Computed values

compound; symmetry; case; theory; theoretical E_g [eV]; measured
AgScS2; R3m; -; DD-r²SCANH with spin-orbit coupling; 2.29; -
berlinite (aluminum orthophosphate); P3121, no. 152; -; HSE06 hybrid DFT; 7.72; AlPO4 (phase not stated): optical gap = 8.1 eV
trigonal NaAg3Sc4S8; P-3m1, no. 164; -; G0W0 with spin-orbit coupling; 2.29; -
tetragonal RbTlSe; P4/nmm, no. 129; -; HSE06 hybrid DFT; 1.38; -
orthorhombic LaAgSi2; Cmcm, no. 63; -; r2SCAN meta-GGA; 0.00; -
monoclinic dititanium trioxide (Ti2O3); C2/m, no. 12; -; r²SCAN+rVV10; 0.00; Ti2O3 (corundum, R-3c): band gap = 0.2 eV (optical conductivity)
cubic aluminum trifluoride (AlF3); I4132, no. 214; -; r²SCAN+rVV10; 9.07; AlF3 (R-3c): band gap = 11.0 eV (approximate value)
orthorhombic TlZnMoO4(OH); Pnma, no. 62; start: r²SCAN; GW (G0W0 from r²SCAN); 4.94; -
GaAlSnO5; C2/m; -; HSE06 hybrid DFT; 4.59; -
MgNiCu4; Cmmm; -; r2SCAN meta-GGA; 0.00; -
tetragonal NaLi2AlAs2; I-42d, no. 122; start: r²SCAN; GW (G0W0 from r²SCAN); 2.57; -
monoclinic B2TeO6; P21/c, no. 14; -; r2SCAN meta-GGA; 2.92; -
2H-molybdenum(IV) telluride; P63/mmc, no. 194; -; vdW-DF3-opt2; 0.68; band gap = 0.88 eV (2H, 300 K, infrared measurement at ambient conditions)
orthorhombic PbBiO2Cl; Cmcm, no. 63; -; G0W0 with spin-orbit coupling; 3.30; optical gap = 2.45 eV (at an unstated temperature, by diffuse reflectance, on a powder)
tetragonal LiFeSe2; I-42d, no. 122; -; HSE06 hybrid DFT; 2.18; -
KBe2Sb2; I4/mmm; -; r2SCAN meta-GGA; 0.00; -
orthorhombic KMoO2(AsO4); Fddd, no. 70; -; HSE06 hybrid DFT; 4.18; -
cubic Ba2IrNbO6; Fm-3m, no. 225; -; HSE06 hybrid DFT; 2.99; -
AgAlTe2; I-42d; -; r2SCAN meta-GGA; 1.69; band gap = 2.27 eV (chalcopyrite, direct)
hexagonal K3BaSbTe; P-6m2, no. 187; -; r²SCAN+rVV10; 1.40; -
tetragonal ordered Na0.5Li0.5GaTe2; I-4, no. 82; -; DD-r²SCANH with spin-orbit coupling; 2.61; -
trigonal KHgBi; P3m1, no. 156; -; r²SCAN+rVV10; 0.00; -
trigonal CsTaO2(OH)2; P31m, no. 157; -; GW (G0W0 from r²SCAN); 5.91; -
RbAl(SO3)(OH)2; Ama2; -; HSE06 hybrid DFT; 6.50; -
tetragonal BaIn3Ge; I4mm, no. 107; -; r2SCAN meta-GGA; 0.00; -
monoclinic CsKSnClF3; C2/m, no. 12; -; HSE06 hybrid DFT; 4.97; -
zincblende boron monophosphide; F-43m, no. 216; -; HSE06 hybrid DFT; 1.95; band gap = 2.0 eV (300 K)
orthorhombic PdBi; Cmcm, no. 63; -; r2SCAN meta-GGA; 0.00; PdBi (orthorhombic, Cmc21): band gap = 0 eV (a metal, no gap)
tetragonal TiMo; P4/nmm, no. 129; -; r2SCAN meta-GGA; 0.00; -
rhombohedral CsRb2Au3As2; R-3m, no. 166; -; HSE06 hybrid DFT; 1.68; -
Li3(OH)2I; Pmmn; -; HSE06 hybrid DFT; 4.49; -
hexagonal tripotassium arsenide (K3As); P63/mmc, no. 194; -; HSE06 hybrid DFT; 0.70; -